First-principles data

NiPt [P2/m] by r2SCAN meta-GGA -> volume per atom 13.3 Å^3/atom
Ni₈GaB₂ [C2/m] by r2SCAN meta-GGA -> volume per atom 10.0 Å^3/atom
C₂₄H₂₄CuN₆O₁₄S₂ [P1̄] by r²SCAN+rVV10 -> volume per atom 9.9 Å^3/atom
Pd3Bi2Sb [Cmcm] by r2SCAN meta-GGA -> volume per atom 21.9 Å^3/atom
C8H22I4N2Pb [P21/c] by r²SCAN+rVV10 -> volume per atom 13.0 Å^3/atom
RuRh₅Pt₂ [I4/mmm] by r2SCAN meta-GGA -> volume per atom 14.1 Å^3/atom
RbCd₂F₆ [P3̄1m] by r2SCAN meta-GGA -> volume per atom 19.4 Å^3/atom
Mn2CrF6 [P42/mnm] by r²SCAN+U -> volume per atom 13.0 Å^3/atom
TbAu2In [Fm-3m] by r2SCAN meta-GGA -> volume per atom 21.0 Å^3/atom; vs measured: volume 20.65 Å³/atom (diffraction)
HfPd7Ge2 [I4/mmm] by r2SCAN meta-GGA -> volume per atom 16.1 Å^3/atom
K4CePu3O12 [P-1] by r2SCAN meta-GGA -> volume per atom 15.7 Å^3/atom
IrPtGe [F4̄3m] by r2SCAN meta-GGA -> volume per atom 16.0 Å^3/atom
Mo₄Ga₂₀Te [I4/m] by r2SCAN meta-GGA -> volume per atom 17.8 Å^3/atom
Sc3Ag4Ga2 [C2/m] by r2SCAN meta-GGA -> volume per atom 18.7 Å^3/atom
CsRhF₄ [P1̄] by r2SCAN meta-GGA -> volume per atom 18.3 Å^3/atom
Hg3GeSe2F6 [P-3m1] by r²SCAN+rVV10 -> volume per atom 18.4 Å^3/atom
SrPb₂OsO₆ [P2₁/c] by r2SCAN meta-GGA -> volume per atom 15.1 Å^3/atom
MgSc8S4 [I4/m] by r2SCAN meta-GGA -> volume per atom 21.0 Å^3/atom
Rb3NaFe2Cl8 [C2/m] by r²SCAN+U+rVV10 -> volume per atom 29.0 Å^3/atom
Mg₂PtAg [Pmmm] by r2SCAN meta-GGA -> volume per atom 16.8 Å^3/atom
C₁₆H₁₄N₂O₄Pb [C2/c] by r²SCAN+rVV10 -> volume per atom 10.0 Å^3/atom
CrFePt₆ [P4/mmm] by r2SCAN meta-GGA -> volume per atom 14.8 Å^3/atom
Y₂CoCuC [P4/mmm] by r2SCAN meta-GGA -> volume per atom 17.5 Å^3/atom
C19H15NOS2 [P21] by r²SCAN+rVV10 -> volume per atom 10.2 Å^3/atom